Q: What does rev-vdW-DF2 give for a two-dimensional (2D) nanosheet of ordered HfTaS1.5Se2.5 (space group Pm) (1L) (remark: doubtful)?
A: The work function is 5.31 eV.

Task: estimate the AM05 result for a Zn-for-Cu substitution (Zn_Cu) in CuRh2 (space group P-3m1) (1/9 substitution) (remark: doubtful: it includes the strain energy of another functional's geometry).
Answer: substitution energy -0.73 eV

Q: What does HSE06 give for orthorhombic ScLaO3?
A: The calculated band gap is 5.91 eV.
Measurements on ScLaO3 (Pnma) find a band gap of 6.0 eV (onset of optical conductivity).

Q: What does HSE06 give for the (10-10) surface plane of AlIrLu (space group P-62m) (6.0 Å thick) (remark: doubtful)?
A: The density of states within about 0.2 eV of the Fermi level is 0.415 states/eV per atom.

Q: What does HSE06+D3(BJ) give for a Mg-for-Ag substitution (Mg_Ag) in AgNCO (space group P2_1/m) (1/8 substitution) (remark: doubtful: it includes the strain energy of another functional's geometry)?
A: The substitution energy is -1.73 eV.

Task: estimate the PBEsol result for the (110) surface plane of YCa3 (space group P4/nmm) (8.0 Å thick).
Answer: surface energy 0.61 J/m²

Q: What does HSE06 give for the (11-20) surface plane of GaHf2C (space group P6_3/mmc) (8.1 Å thick) (remark: doubtful: it includes the strain energy of another functional's geometry)?
A: The surface energy is 2.50 J/m².

Q: What does PBEsol give for the (100) surface plane of VTi2O4 (space group Fdd2) (4.7 Å thick)?
A: The work function is 3.40 eV.

Q: What does SevenNet-0 (machine-learned potential) give for PdSnF6 (space group P-31c) (remark: doubtful: the cell is unstable against strain in DFT)?
A: The bulk modulus is 28 GPa.

Task: estimate the r²SCAN result for Ru4W (space group I4/m).
Answer: density 13.87 g/cm³, mean distance to the nearest neighbour 2.658 Å, lattice constant a 6.072 Å, lattice constant c 3.821 Å and mean distance from Ru to its 12 nearest neighbours 2.708 Å

Q: What does HSE12s+SOC give for the (110) surface plane of L21 AlNi2Hf (4.3 Å thick)?
A: The calculated band gap is 0.00 eV.
Experimentally, bulk AlNi2Hf (Fm-3m) has a band gap of 0 eV (a metal, no gap).

Q: What does LDA give for LaInAl (space group P31m)?
A: The density of states within about 0.4 eV of the Fermi level is 0.614 states/eV per atom.

Q: What does r2SCAN+rVV10 give for an Al-for-vanadium substitution (Al_V) in MAX-phase GaV2C (1/16 substitution)?
A: The density of states within about 0.4 eV of the Fermi level is 0.523 states/eV per atom.

Q: What does PET-OMat-S (machine-learned potential) give for MnFe2Co4Pd2 (space group P3m1)?
A: The elastic constant C44 is 63.78 GPa and the Poisson's ratio (Hill average) is 0.055.

Q: What does HSE06 give for the (001) surface plane of AuPd3Fe (space group C2/c) (9.0 Å thick)?
A: The work function is 4.91 eV.

Q: What does LAK give for a two-dimensional (2D) nanosheet of SnSSe (space group P6_3mc) (3L)?
A: The mean electron mass is 0.35 electron masses.

Q: What does PBEsol give for rock-salt SrTe (space group Fm-3m)?
A: The volume is 36.2 Å³ per atom.

Task: estimate the r²SCAN result for the (11-20) surface of V4InC2As (space group P-6m2) (6.0 Å film).
Answer: surface energy 2.32 J/m²

Task: estimate the evGW@r2SCAN result for a Ca-for-Mg substitution (Ca_Mg) in Sr-åkermanite (MgSr2Si2O7) (space group P-42_1m) (1/4 substitution).
Answer: calculated widest gap near the Fermi level 7.620 eV and calculated gap between filled and empty levels 7.620 eV
Experiment gives undoped MgSr2Si2O7 (P-421m) an optical gap of 7.0 eV (roughly, between 10 K and room temperature, from the excitation spectra of Eu²⁺).

Q: What does TM give for neutral antisite Zn on the Cd sublattice (Zn_Cd) (site 1 of 3) in ordered Cd0.6Zn0.4S0.8Te0.2 (space group Imm2) (30-atom host supercell, chemical potentials taken from the elemental phases) (remark: doubtful: it includes the strain energy of another functional's geometry)?
A: The defect formation energy is -0.10 eV.

Q: What does PBEsol give for VTi3C3N (space group Cm)?
A: The volume is 9.4 Å³ per atom.

Task: estimate the PBEsol result for ordered In0.25Al0.625Ga0.125P0.75Sb0.25 (space group Pm).
Answer: energy of formation -0.31 eV per atom

Q: What does BEEF-vdW give for a two-dimensional (2D) nanosheet of MnCaCl4 (space group P2/m) (1L)?
A: The largest spin moment on one atom is 4.494 μB.

Task: estimate the PBEsol result for PtNiCuAl (space group Pmmm).
Answer: lattice constant a 3.521 Å, lattice constant b 3.745 Å and lattice constant c 3.777 Å

Task: estimate the r2SCAN+SOC result for Rb2CaCl2I2 (space group I4/mmm).
Answer: mean electron mass 0.36 electron masses

Q: What does MACE-MPA-0 (machine-learned potential) give for NiNbTaSi2 (space group Cm)?
A: The elastic Debye temperature is 513.3 K.

Task: estimate the r2SCAN+rVV10 result for a Sb-for-Te substitution (Sb_Te) in ordered W0.5Mo0.5Se1.5Te0.5 (space group P-3m1) (1/8 substitution) (remark: doubtful: the moment doesn't fit the electron count, so bands are partly filled on this k-mesh).
Answer: net spin moment of the cell 0.854 μB and largest spin moment on one atom 0.093 μB

Q: What does HSE06 give for a (110)-cut slab of BiAgMg (thickness ≈ 12 Å, Cu substituted for the outermost Ag)?
A: The work function is 4.15 eV.

Q: What does r²SCAN give for neutral antisite Ge on the Hf sublattice (Ge_Hf) in NbHf2Ge (space group P4/mmm) (supercell size: 32 atoms)?
A: The mean outward shift of the defect site's first shell of neighbours is 0.009 Å and the largest shift of a host atom is 0.201 Å.

Q: What does r²SCAN give for the (001) surface plane of CsBH4 (space group F-43m) (7.2 Å thick)?
A: The ionization potential is 6.70 eV.

Q: What does PBEsol give for Rh6Fe2B (space group Fm-3m)?
A: The calculated band gap is 0.00 eV.

Q: What does HISS give for Al2Pd9Ti (space group P4/mmm)?
A: The density of states within about 0.4 eV of the Fermi level is 0.378 states/eV per atom.